Au6InSb in I4/mmm
functional: HISS
density of states within about 0.2 eV of the Fermi level: 0.224 states/eV per atom

triclinic C8H16N2O8S2 in P-1, at 3 GPa
functional: PET-MAD-S 1.6+D3(BJ) (machine-learned potential)
volume: 8.0 Å³ per atom
expt.: C8H16N2O8S2 (P-1) at ambient pressure: volume = 9.32 Å³/atom (295 K, diffraction)

rhombohedral Sr3CoPtO6 in R-3c
functional: DFT-LDA
net moment: 0.27 μB per atom

C6H6N2O2Te in P-1, at 0.5 GPa
functional: r2SCAN+D4+SOC
volume: 11.0 Å³ per atom

monoclinic ZrNb4 in C2/m
functional: vdW-DF2
density of states within about 0.2 eV of the Fermi level: 1.720 states/eV per atom

tetragonal WGe2 in I4/mmm
functional: WC
volume: 15.0 Å³ per atom

SrVF6 in C2/m, on the lattice of SrMoF6
functional: GGA-PBEsol
largest spin moment on one atom: 0.949 μB

Lu4CuIn3 in P4/mmm, +2.4% biaxial strain in the (001) plane
functional: GGA-PBEsol
volume: 22.9 Å³ per atom

tetragonal NaGaTe2 in P-4m2, under biaxial strain of +1% in the (001) plane, other dimensions fixed
functional: HSE06+BSE
median energy of the optical transitions: 3.949 eV

monoclinic ordered Mg0.25Zn0.5Hg0.25Se in C2
functional: HSE
calculated band gap: 1.89 eV

trigonal Ti2CoPt2Si4 in P-3m1
functional: r²SCAN
density of states within about 0.2 eV of the Fermi level: 0.567 states/eV per atom
shear modulus (Hill average): 52.45 GPa
Young's modulus (Hill average): 142.8 GPa
elastic constant C11: 263.3 GPa
elastic constant C12: 135.9 GPa
elastic constant C13: 125.4 GPa

monoclinic Sn5HgSe6 in C2/m
functional: GGA-PBEsol
volume: 25.7 Å³ per atom

rhombohedral In4Al3Sb7 in R3m, ordered, space group R3m, 14% unlike pairs
functional: HSE
volume: 32.5 Å³ per atom

Pd6NiBi in P4/mmm, -1% uniaxial strain along [001]
functional: r²SCAN
net moment: 0.24 μB per atom

Co10NiPtAl4 in Imm2, -1.5% uniaxial strain along [100]
functional: SevenNet-0 (machine-learned potential)
energy relative to the unstrained cell: 1.604 meV/atom
uniaxial stress, positive in tension: -3.042 GPa

monoclinic Mo2WRu4Co in C2/m
functional: PET-OMat-S (machine-learned potential)
lowest optical phonon at the zone centre (negative if imaginary): 53.37 cm⁻¹